{"compound": "WS2 (tungsten disulphide)", "system": "two-dimensional (2D) nanosheet, biaxial strain ε_∥ = +1.2%", "method": "DFT (LDA)", "calculated largest energy gap near the Fermi level [eV]": 1.747, "calculated energy gap between occupied and unoccupied states [eV]": 1.747}
{"compound": "ordered Sc0.75Al0.25N", "space_group": "R-3m, rhombohedral", "method": "DFT-PBE", "calculated largest energy gap near the Fermi level [eV]": 0.282, "calculated energy gap between occupied and unoccupied states [eV]": 0.282}
{"compound": "ordered In0.25Ga0.75P0.75As0.25", "space_group": "P1, triclinic", "system": "neutral point defect V_Ga (site 3 of 3), 32-atom host supercell", "method": "DFT (LDA)", "calculated largest energy gap near the Fermi level [eV]": 0.893, "calculated energy gap between occupied and unoccupied states [eV]": 0.000}
{"compound": "ordered Hf0.5Ti0.5SiO4", "space_group": "I-4m2, tetragonal", "system": "neutral point defect V_Si (site 1 of 2), 36-atom host supercell", "method": "vdW-DF-cx", "calculated largest energy gap near the Fermi level [eV]": 1.502, "calculated energy gap between occupied and unoccupied states [eV]": 0.031}
{"compound": "Ge2Si", "space_group": "I-4m2, tetragonal", "system": "point defect Bi_Ge (next to 4 Ge), 1 out of 20", "method": "DFT-PBEsol", "calculated largest energy gap near the Fermi level [eV]": 0.390, "calculated energy gap between occupied and unoccupied states [eV]": 0.000}
{"compound": "K2Te (potassium telluride)", "space_group": "Fm-3m, cubic", "system": "point defect Sb_Te, 1 out of 8", "method": "DFT-HSE06", "calculated largest energy gap near the Fermi level [eV]": 1.009, "calculated energy gap between occupied and unoccupied states [eV]": 0.946, "largest atomic spin magnetic moment [Bohr magnetons]": 0.320}
{"compound": "ScBiSb2Te6", "system": "neutral point defect V_Te (site 2 of 6) in a sheet, 20-atom host supercell", "method": "DFT-HSE06", "calculated largest energy gap near the Fermi level [eV]": 0.590, "calculated energy gap between occupied and unoccupied states [eV]": 0.590}
{"compound": "TaNbO5", "space_group": "Pmc21, orthorhombic", "method": "DFT-PBE", "calculated largest energy gap near the Fermi level [eV]": 2.752, "calculated energy gap between occupied and unoccupied states [eV]": 2.752}
{"compound": "PbCdSSe", "space_group": "P3m1, trigonal", "system": "point defect Bi_Cd, 1 out of 9", "method": "DFT (LDA)", "calculated largest energy gap near the Fermi level [eV]": 0.705, "calculated energy gap between occupied and unoccupied states [eV]": 0.000}
{"compound": "GaAl5As6", "space_group": "Pmm2", "system": "S substituting for As (site 3 of 4), 1 in 24", "method": "DFT-PBE", "calculated largest energy gap near the Fermi level [eV]": 1.409, "calculated energy gap between occupied and unoccupied states [eV]": 0.000}
{"compound": "ordered Cd0.75Zn0.25S", "space_group": "P-43m, cubic", "system": "neutral point defect Cd_i, 32-atom host supercell", "method": "mBJ", "remark": "doubtful", "calculated largest energy gap near the Fermi level [eV]": 1.700}
{"compound": "ordered In0.5Ga0.5Se0.5Te0.5", "space_group": "R3m, rhombohedral", "system": "point defect Si_Ga, 25% Si doping", "method": "r2SCAN+D3(BJ)", "calculated largest energy gap near the Fermi level [eV]": 0.507, "calculated energy gap between occupied and unoccupied states [eV]": 0.000}
{"compound": "ordered Hf0.25Zr0.75O2", "space_group": "Immm, orthorhombic", "system": "point defect Pd_Zr (site 1 of 2), 1 out of 6", "method": "DFT-PBE", "calculated largest energy gap near the Fermi level [eV]": 1.605, "calculated energy gap between occupied and unoccupied states [eV]": 0.948}
{"compound": "PtS2 (platinum(IV) sulfide)", "space_group": "P-3m1, trigonal", "method": "r2SCAN+rVV10", "remark": "doubtful: it relaxed to a cell whose proportions differ from the given one's by over 8%", "calculated largest energy gap near the Fermi level [eV]": 0.975, "calculated energy gap between occupied and unoccupied states [eV]": 0.975, "measured": "band gap = 0.7 eV (powder, quoted from Hulliger)"}
{"compound": "Mg3CdZn2O6", "space_group": "P3m1, trigonal", "method": "DFT-PBE", "calculated largest energy gap near the Fermi level [eV]": 1.033, "calculated energy gap between occupied and unoccupied states [eV]": 1.033}
{"compound": "ordered In0.5Al0.5N", "space_group": "P3m1, trigonal", "method": "vdW-DF", "calculated largest energy gap near the Fermi level [eV]": 0.560, "calculated energy gap between occupied and unoccupied states [eV]": 0.560, "measured": "In0.5Al0.5N (alloy, wurtzite, P63mc): optical gap = 2.56 eV (film, sputtered on sapphire, degenerate n-type 10^20-10^21 cm-3, Burstein-Moss shifted)"}
{"compound": "Cd2ZnTe3", "space_group": "P3m1, trigonal", "system": "point defect Mg_Zn, 1 out of 4", "method": "HSE06@PBE", "calculated largest energy gap near the Fermi level [eV]": 1.419, "calculated energy gap between occupied and unoccupied states [eV]": 1.419}
{"compound": "Al4SnO8", "space_group": "C2/m, monoclinic", "system": "point defect Cl_O (next to 4 Al), 1 out of 24", "method": "PBE+D3(BJ)", "calculated largest energy gap near the Fermi level [eV]": 3.078, "calculated energy gap between occupied and unoccupied states [eV]": 0.000}
{"compound": "YSc3AlN5", "space_group": "Cm, monoclinic", "method": "DFT-r2SCAN", "calculated largest energy gap near the Fermi level [eV]": 0.662, "calculated energy gap between occupied and unoccupied states [eV]": 0.662}
{"compound": "8H-zinc sulphide", "system": "point defect Se_S (site 4 of 4), 1 out of 24", "method": "HSE06@PBE", "calculated largest energy gap near the Fermi level [eV]": 3.057, "calculated energy gap between occupied and unoccupied states [eV]": 3.057, "measured": "undoped ZnS (8H, P63mc): band gap = 3.83 eV"}
{"compound": "c-silicon", "system": "point defect P_Si, 1.85% P doping", "method": "WC", "calculated largest energy gap near the Fermi level [eV]": 0.417, "calculated energy gap between occupied and unoccupied states [eV]": 0.000, "measured": "undoped Si (diamond cubic, Fd-3m): band gap = 1.1 eV"}
{"compound": "SrSiO3", "space_group": "Pm-3m", "system": "Sb substituting for Si, 1 in 8", "method": "r2SCAN+D4", "calculated largest energy gap near the Fermi level [eV]": 2.265, "calculated energy gap between occupied and unoccupied states [eV]": 0.000}
{"compound": "ordered Cd0.5Zn0.5Te", "space_group": "R3m, rhombohedral", "system": "point defect Al_Cd, 25% Al doping", "method": "SCAN", "calculated largest energy gap near the Fermi level [eV]": 0.947, "calculated energy gap between occupied and unoccupied states [eV]": 0.000}
{"compound": "TiSiC2", "space_group": "P3m1, trigonal", "system": "point defect P_C (site 2 of 6), 1 out of 18", "method": "DFT-PBEsol", "calculated largest energy gap near the Fermi level [eV]": 0.611, "calculated energy gap between occupied and unoccupied states [eV]": 0.000}